DFT results

Crystal  Space group  Case  Theory  V/N [Å3/atom]  observed
trigonal magnesium antimonide  -  under an applied pressure of 3 GPa  GGA-PBEsol  24.3  Mg3Sb2 (P-3m1) at ambient pressure: volume 26.18 Å³/atom (diffraction)
cubic Pt2Sr  Fd-3m, no. 227  -  SevenNet-0 (machine-learned potential)  20.5  -
CsRb3I4  Pm-3m  -  GGA-PBEsol  50.7  -
tetragonal AlCuCoTi  P4mm, no. 99  -  GGA-PBE  13.2  -
tetragonal CuW  P4/nmm, no. 129  -  GGA-PBEsol  13.9  -
otavite (CdCO3)  R-3c  +0.75% uniaxial strain along [0001]  optB88-vdW  11.8  unstrained CdCO3 (R-3c): volume 11.39 Å³/atom (diffraction)
rock-salt KBr  Fm-3m  -  PBE+D4  36.2  volume 35.94 Å³/atom (diffraction)
trigonal SnGaSrH  P3m1, no. 156  -  LDA  20.6  volume 22.59 Å³/atom (diffraction)
rutile-type ruthenium dioxide  -  biaxially strained by +3% in the (001) plane  GFN1-xTB (tight binding)  10.9  unstrained RuO2 (P42/mnm): volume 10.45 Å³/atom (diffraction)
L12 Ir3Zr  Pm-3m, no. 221  -  optB88-vdW  15.7  volume 15.29 Å³/atom (diffraction)
cubic double perovskite barium magnesium tungstate  -  -  GGA-PBEsol  13.2  volume 13.35 Å³/atom (diffraction)
zinc-blende cadmium selenide  -  -  PET-OMat-S+D3(BJ) (machine-learned potential)  28.7  CdSe (P63mc): volume 28.05 Å³/atom (diffraction)
trigonal GaBP2  P3m1, no. 156  biaxially strained by +1.2% in the (0001) plane  PET-OMat-S (machine-learned potential)  16.3  -
GaB2N2P  I-4m2  +2.4% biaxial strain in the (001) plane  LDA  9.7  -
cubic RuMoSi  F-43m, no. 216  -  LDA  15.6  -
trigonal Cu2AgRu  P3m1, no. 156  -  r²SCAN  13.6  -